Calculated properties

thortveitite-type In2Si2O7, (110) slab, 10.3 Å film by DFT-LDA => mean distance to the nearest neighbour 1.710 Å, distance between the film's outermost nuclei 9.417 Å, shortest distance between two atoms 1.612 Å
TeSe (space group #3), tellurium-site antimony (Sb(Te)) (next to 2 Se), 16.7% Sb by r²SCAN+D3(BJ) => lattice constant a 5.439 Å, lattice constant b 4.340 Å, mean distance from the doped site to its 2 nearest neighbours 2.685 Å, change in volume per atom -3.064 %
MoTa3Se8 (space group #8), selenium-site phosphorus (P(Se)) (site 7 of 8), 12.5% P by r²SCAN+D3(BJ) => lattice constant a 25.57 Å, lattice constant b 3.405 Å, lattice constant c 5.937 Å, mean distance from the doped site to its 3 nearest neighbours 2.436 Å, change in volume per atom -0.765 %
Nb2O5 (space group #11) by PBE+D3(BJ) => mean spacing of the layers 7.087 Å
rutile CrO2, (001) slab, 5.8 Å film by r²SCAN (remark: doubtful: it includes the strain energy of another functional's geometry) => surface energy 1.44 J/m2
Al3Ga2InAs4P2 (space group #1) by PET-OMAD-S (machine-learned potential) => longitudinal speed of sound in a polycrystal 5.220 km/s, transverse speed of sound in a polycrystal 2.893 km/s, elastic Debye temperature 338.5 K
NiCoSi4 (space group #123) by GGA-PBE => volume 13.0 Å³/atom
IrMn2Mg (space group #40), (100) slab, 9.0 Å film by GGA-PBE (remark: not the ground state) => work function 4.16 eV
galena (PbS), (110) slab, 10.4 Å film by GGA-PBEsol => work function 4.26 eV; vs expt.: PbS (Fm-3m): work function = 4.8 eV
Mo4SSe4Te3 (space group #6), tellurium-site antimony (Sb(Te)) (site 3 of 3), 1 in 6 by rVV10 => lattice constant a 5.918 Å, lattice constant b 3.390 Å, lattice constant c 13.67 Å, mean distance from the doped site to its 3 nearest neighbours 2.826 Å, change in volume per atom -0.609 %
Hf2Ti3C2N3 (space group #160), neutral carbon vacancy defect (Vac(C)) (site 2 of 2), 40-atom cell by GGA-PBEsol => mean outward shift of the defect site's first shell of neighbours 0.073 Å, largest shift of a host atom 0.101 Å
TiHfN (space group #65) by r²SCAN+SOC => density of states within about 0.4 eV of the Fermi level 0.432 states/eV per atom
Al4CuPt (space group #123), (101) slab, 6.7 Å film by r²SCAN => work function 4.26 eV
ZnCdSe2 (space group #160), (11-20) slab, 8.3 Å film by GGA-PBEsol => theoretical smallest direct gap 1.565 eV; vs expt.: bulk ZnCdSe2 (alloy, F-43m): band gap = 2.1 eV (experimental value quoted from Adachi's 2009 compilation)
Ga2InSb3 (space group #44), (010) slab, 13.5 Å film by PET-MAD-S 1.6 (machine-learned potential) => surface energy 0.53 J/m2
hcp Zn (space group #194) by GGA-PBEsol => volume 14.2 Å³/atom; vs expt.: volume = 15.21 Å³/atom (diffraction)
MnGa, (101) film, about 9 Å thick ({111} on the underlying cubic axes), with Hg for the outermost Ga by GGA-PBEsol => net magnetic moment 1.58 μB/atom
Ta3Ge2Si4 (space group #5), (001) slab, 13.3 Å film by GGA-PBE => mean distance to the nearest neighbour 2.602 Å, distance between the film's outermost nuclei 11.66 Å, shortest distance between two atoms 2.523 Å
W2SeTe3 (space group #12), 2D sheet, 1 layer by DFT-LDA (remark: doubtful: it includes the strain energy of another functional's geometry) => formation energy -0.04 eV/atom
ZrNb2Mn8Al (space group P3m1) by GGA-PBE => formation energy -0.22 eV/atom
Bi3SbTe6 (space group #8), 2D sheet, 2 layers by r²SCAN+D4 => mean electron effective mass 0.10 m_e
KCs (space group #123), (101) slab, 11.7 Å film by MS2 => density of states within about 0.2 eV of the Fermi level 0.938 states/eV per atom
Sc2O3 (space group #167), neutral interstitial scandium (Sc(i)), 40-atom cell, O-rich by r²SCAN+rVV10 (remark: doubtful: it includes the strain energy of another functional's geometry) => formation energy 12.68 eV
Ga2InAs3 (space group #44), (100) slab, 10.2 Å film by GGA-PBEsol => mean distance to the nearest neighbour 2.481 Å, distance between the film's outermost nuclei 8.884 Å, shortest distance between two atoms 2.436 Å
C (space group #69) by optB88-vdW => theoretical gap between filled and empty levels 0.000 eV
rock-salt ZrN (space group #225), zirconium-site molybdenum (Mo(Zr)), 1 in 16 by GGA-PBEsol => substitution energy 3.24 eV
Nb2VTaO10 (space group #8) by GGA-PBEsol (remark: doubtful) => mean electron effective mass 0.59 m_e
Co2ThSi2 (space group #139) by GGA-PBEsol => lattice constant a 3.988 Å, lattice constant c 9.581 Å, density 8.850 g/cm³, mean distance to the nearest neighbour 2.447 Å, shortest distance between two atoms 2.284 Å; vs expt.: a = 4.015, c = 9.76 Å (diffraction)
β-Ge3N4 (space group #176), (0001) slab, 7.7 Å film by HSE06@PBE => theoretical smallest direct gap 2.052 eV
BiZn (space group #61), (001) slab, 4.1 Å film by GGA-PBE => surface energy 0.28 J/m2
GaAlS3 (space group Cc), (010) surface, 12.8 Å film by GGA-PBEsol => surface energy 0.51 J/m2
face-centered cubic Au, (111) slab, 7.1 Å film by SevenNet-0 (machine-learned potential) => surface energy 0.72 J/m2; vs expt.: Au (Fm-3m): mean surface energy = 1.41 J/m² (at melting point, in vacuum, zero creep)